Calculated properties

[PBE] bcc Be: V/N = 7.8 Å3/atom [lab value: Be (P63/mmc): volume = 8.11 Å³/atom (diffraction)]
[r²SCAN+rVV10] InBPAs (R3m, #160): V/N = 18.2 Å3/atom
[r²SCAN] CrSi2-type WAl2 (P6222): calculated density = 8.665 g/cm³, average nearest-neighbor distance ⟨d_NN⟩ = 2.645 angstrom, unit-cell parameter a = 4.834 angstrom, unit cell dimension c = 6.756 angstrom, average Al-site bond length (10 nearest neighbors) = 2.735 angstrom [lab value: a = 4.742, c = 6.606 Å (X-ray diffraction)]
[PBEsol] ZrCrN2 (P4/mmm): electronic density of states near the Fermi level (within about 0.2 eV) = 0.354 states/eV per atom, average v_F = 5.783 10⁵ m/s, spin polarization around the Fermi energy = 16.94 %, largest atomic spin magnetic moment = 2.674 Bohr magnetons
[PBEsol] NaNF₆ (Fm-3m, #225): calculated density = 2.172 g/cm³, average nearest-neighbor distance ⟨d_NN⟩ = 1.651 angstrom, average N-site bond length (6 nearest neighbors) = 1.557 angstrom
[PBE] HfN (P6₃/mmc, #194), +2.4% [0001] uniaxial strain: V/N = 11.8 Å3/atom [lab value: unstrained HfN (Fm-3m): volume = 11.53 Å³/atom (diffraction)]
[rev-vdW-DF2] TiPtTe₄ (P2/m, #10): calculated density = 7.822 g/cm³, average nearest-neighbor distance ⟨d_NN⟩ = 2.736 angstrom, unit-cell parameter a = 5.995 angstrom, b = 3.947 angstrom, unit cell dimension c = 6.758 angstrom, ∠(a, c) of the conventional cell = 90.48 degrees
[PBE] HfSnSeS₃, 2D sheet, uniaxial strain ε_yy = -0.8%, y in-plane and ⊥ shortest lattice vector (remark: doubtful: the gap is so narrow that the bands may be inverted): electron effective mass m* = 0.33 m0
[LDA] BaSrTi₂O₆ (P4/mmm, #123), under biaxial strain of +1.2% in the (110) plane: electron effective mass m* = 0.55 m0
[PBE] W2MoO9 (Cmmm), +1% uniaxial strain along [010]: E_strained − E_unstrained = 1.623 meV/atom, stress along the uniaxial loading direction (positive for tension) = 3.343 GPa
[PBE] 14H-SiC, (0001) biaxial strain, ε_∥ = +3%, ε_⊥ = 0: average nearest-neighbor distance ⟨d_NN⟩ = 1.914 angstrom, d_min(C–first shell) = 1.912 angstrom, maximum first-shell C–neighbour separation r_max = 1.947 angstrom
[MACE-MPA-0 (machine-learned potential)] SnPbGe₂ (R3m, #160): bulk modulus B_0 = 37 GPa
[PET-OMAD-S (machine-learned potential)] TaPtAl₂ (I4/mmm, #139) (remark: without LO-TO splitting): ω_max(Γ) = 310 cm^-1
[AM05] VSnO₄ (Cmmm, #65), [100], [001] shear strain component = +3.6%: electronic density of states near the Fermi level (within about 0.2 eV) = 0.388 states/eV per atom, spin polarization around the Fermi energy = 99.79 %, largest atomic spin magnetic moment = 1.000 Bohr magnetons, E_strained − E_unstrained = 5.853 meV/atom, shear stress component = 4.651 GPa
[PET-OMAD-S (machine-learned potential)] NbTiAlC (P-6m2, #187): ΔH_f = -0.69 eV/atom
[SevenNet-0 (machine-learned potential)] BiTaO₄ (I4₁/amd, #141): V/N = 16.1 Å3/atom [lab value: BiTaO4 (Pnna): volume = 13.72 Å³/atom (diffraction)]
[SevenNet-0 (machine-learned potential)] BiAsO4 (P21/c): V/N = 14.0 Å3/atom [lab value: volume = 13.35 Å³/atom (diffraction)]
[PET-MAD-S 1.6 (machine-learned potential)] La₃Ir₈Ag (R3m, #160): bulk modulus B_0 = 169 GPa
[PBE] HfSnSi₂O₈ (I-4m2, #119): V/N = 11.1 Å3/atom
[MACE-MPA-0 (machine-learned potential)] Mo₆CuPt (Pm-3, #200): bulk modulus B_0 = 297 GPa
[PBE] ZrNiSi2 (Pmn21): V/N = 14.5 Å3/atom
[SevenNet-0 (machine-learned potential)] ThVB₄ (Cmmm, #65): ΔH_f = -0.71 eV/atom
[PBEsol] normal spinel Mg₂SnO₄, 5 GPa (remark: without LO-TO splitting): ω_max(Γ) = 729 cm^-1
[LDA] Ni₃Pd (Fm-3m, #225): electronic density of states near the Fermi level (within about 0.2 eV) = 1.849 states/eV per atom, average v_F = 1.990 10⁵ m/s, spin polarization around the Fermi energy = -57.39 %, largest atomic spin magnetic moment = 0.608 Bohr magnetons
[PET-OMat-S (machine-learned potential)] MnCo₃ (Pm-3m, #221): G_H = 144.2 GPa, E_Hill = 302.2 GPa, elastic stiffness coefficient c11 = 224.4 GPa, elastic stiffness coefficient c12 = 54.95 GPa, elastic stiffness coefficient c44 = 205.8 GPa, Hill-averaged Poisson ratio = 0.048
[RPBE] Ti3PdSi4 (Pm): V/N = 15.3 Å3/atom
[MACE-MPA-0 (machine-learned potential)] Y2GeSiO7 (Cm), +1.5% uniaxial strain along [001], other dimensions held: E_strained − E_unstrained = 1.667 meV/atom, stress along the uniaxial loading direction (positive for tension) = 2.528 GPa
[PBE+D3(BJ)] 2H-WSe₂, (0001) biaxial strain, ε_∥ = +2.4%, ε_⊥ = 0 (remark: without LO-TO splitting): ω_max(Γ) = 298 cm^-1 [lab value: unstrained WSe2 (P63/mmc): highest zone-centre phonon = 310 cm⁻¹ (resonant Raman scattering)]
[r²SCAN+D3(BJ)-ATM] wurtzite GaN (P6₃mc, #186), under biaxial strain of +1.5% in the (0001) plane: static dielectric constant = 10.2 [lab value: unstrained GaN (wurtzite, P63mc): static permittivity = 9]
[r²SCAN] WReO₆ (P4/mbm, #127) (remark: doubtful: it includes the strain energy of another functional's geometry): ΔH_f = -1.97 eV/atom
[revTPSS] CoNiGeSi (Pmn21), on the lattice of PdNiGeSi: electronic density of states near the Fermi level (within about 0.2 eV) = 0.403 states/eV per atom
[PBEsol] Ga₃Al₅N₃As₅ (Cm, #8): unit-cell parameter a = 23.38 angstrom, b = 3.811 angstrom, unit cell dimension c = 6.635 angstrom, calculated density = 4.277 g/cm³, average nearest-neighbor distance ⟨d_NN⟩ = 2.145 angstrom, ∠(a, c) of the conventional cell = 92.03 degrees